LuIn₃ (Pm-3m, cubic); WC; theoretical band gap 0.00 eV [measured: band gap 0 eV (AuCu3 type, a metal, no gap)]
A7 Sb, external pressure of 0.5 GPa; GGA-PBEsol; volume 29.5 Å³ per atom [measured: Sb (R-3m) at ambient pressure: volume 30.14 Å³/atom (diffraction)]